Calculated properties

At the r2SCAN level, ordered Lu2In0.5Ga0.5N (space group P-6m2, no. 187) (same cell size and shape as Y4InGaN2) shows a calculated bandgap of 0.00 eV.
According to r2SCAN, Sn2CuAu2Ni3 (space group Pm, no. 6) ([100] axis strained uniaxially by +2.4%) has a DOS within ~0.2 eV of EF of 0.535 states/eV per atom, an energy difference ΔE with respect to the unstrained lattice of 1.975 meV/atom and a uniaxial stress (+ tensile, − compressive) of 1.603 GPa.
At the LDA (VWN) level, AuAg (space group R-3m) shows a DOS within ~0.2 eV of EF of 0.284 states/eV per atom and a mean Fermi velocity ⟨vF⟩ of 13.13 10⁵ m/s.
At the TM level, TaIrCo6 (space group P4/mmm) (remark: doubtful) shows a mean atomic volume of 11.6 A^3/atom.
According to r2SCAN, CrVZrN3 (space group P3m1) (-0.75% biaxial strain in the (0001) plane) (remark: doubtful) has a M_orb for the most magnetic atomic species of -0.020 Bohr magnetons, an energy difference ΔE with respect to the unstrained lattice of 1.741 meV/atom and a ⟨σ∥⟩ (tension positive) of -3.784 GPa.
According to HSE06, NbIrSi (space group F-43m) (on the lattice of NbIrGe) has a compression modulus of 195 GPa.
According to SevenNet-l3i5 (machine-learned potential), Al2LuLaO6 (space group R32, no. 155) has a formation energy per atom of -3.29 eV/atom.
According to r2SCAN, Ga2TeSe2 (space group P1, no. 1) has a mean atomic volume of 27.6 A^3/atom. As measured, Ga2TeSe2 (I41md) has a volume of 28.26 Å³/atom (diffraction).
At the rVV10 level, C8H8OSe2 (space group P-1, no. 2) shows a mean atomic volume of 10.8 A^3/atom.
According to HSE06, NaHTe (space group P21/m, no. 11) has a calculated bandgap of 2.95 eV.
According to sX-LDA, TiReTe4 (space group Pmmn) has a calculated bandgap of 0.00 eV.
At the PBEsol level, Co5Ru3 (space group Cmmm, no. 65) shows a formation energy per atom of 0.15 eV/atom.